First-principles data

NaMoIn₂F₆ (space group P4/mmm), ordered P4/mmm structure with 67% unlike-atom pairs / DFT (PBEsol) / average volume per atom 15.7 Å^3/atom
Y₂NiZn (space group P2₁/m), +0.8% uniaxial deformation along [001] / r2SCAN meta-GGA / average volume per atom 21.6 Å^3/atom
TiRuSi (space group Pnma) / r2SCAN meta-GGA / average volume per atom 14.5 Å^3/atom; vs experiment: TiRuSi (Ima2): volume = 14.16 Å³/atom (diffraction)
Cs2SnBrI3 (space group I4mm) / PET-OMat-S (machine-learned potential) / average volume per atom 53.4 Å^3/atom
CsHgAlCl₆ (space group P312) / DFT (PBEsol) / average volume per atom 31.4 Å^3/atom
Ag3NbSeTe3 (space group Ima2), Cm order with 42% unlike pairs / DFT (PBEsol) / average volume per atom 30.3 Å^3/atom
ZrSSe (space group R3m) / optB88-vdW / average volume per atom 24.4 Å^3/atom
ScAgZn6 (space group Cmmm), P4/mmm order / PET-OMat-S (machine-learned potential) / average volume per atom 16.2 Å^3/atom
Ru3Ni (space group P4/mmm) / DFT-LDA / average volume per atom 12.4 Å^3/atom
4H-Ag (space group P6₃/mmc), -2% uniaxial deformation along [112̄0] / r2SCAN meta-GGA / average volume per atom 17.2 Å^3/atom; vs experiment: unstrained Ag (P63/mmc): volume = 18.04 Å³/atom (diffraction)
TiMn₄Mo (space group F4̄3m) / HSE06 hybrid DFT / average volume per atom 12.0 Å^3/atom
cubic LaCuO₃, P = 8 GPa / DFT (PBEsol) / average volume per atom 10.7 Å^3/atom; vs experiment: LaCuO3 (P4/mmm) at ambient pressure: volume = 11.59 Å³/atom (diffraction)
HfTi₃O₈ (space group Immm), -0.8% uniaxial deformation along [100] / DFT (PBEsol) / average volume per atom 10.8 Å^3/atom
TiCo6Al5 (space group Cmmm) / HSE06 hybrid DFT / average volume per atom 11.4 Å^3/atom
Pt₅Ru₂Al₇ (space group Cmmm) / r2SCAN meta-GGA / average volume per atom 13.9 Å^3/atom
PdPtSi₂ (space group P4mm), +1% uniaxial deformation along [100] / DFT (PBEsol) / average volume per atom 14.2 Å^3/atom
BaMn₂Sn₂ (space group I4/mmm) / r2SCAN meta-GGA / average volume per atom 26.6 Å^3/atom
Kr (space group Im3̄m), P = 4 GPa / rVV10 / average volume per atom 32.1 Å^3/atom
Fe2Co (space group P-3m1), +2.4% biaxial strain in the (0001) plane / MACE-MPA-0 (machine-learned potential) / average volume per atom 12.1 Å^3/atom
In₅AsSb₄ (space group R3m) / r2SCAN meta-GGA / average volume per atom 33.9 Å^3/atom
La₃YLu₂O₉ (space group P3m1), (101̄0) biaxial strain, ε = -3% / DFT (PBEsol) / average volume per atom 14.1 Å^3/atom
Zn₃CdS₂Se₂ (space group R3̄m) / r2SCAN meta-GGA / average volume per atom 18.5 Å^3/atom
RhPd (space group I4₁/amd), +3% uniaxial deformation along [001] / PET-OMat-S (machine-learned potential) / average volume per atom 14.8 Å^3/atom
CuFe5Se8 (space group F-43m) / DFT (PBEsol) (remark: doubtful) / average volume per atom 16.9 Å^3/atom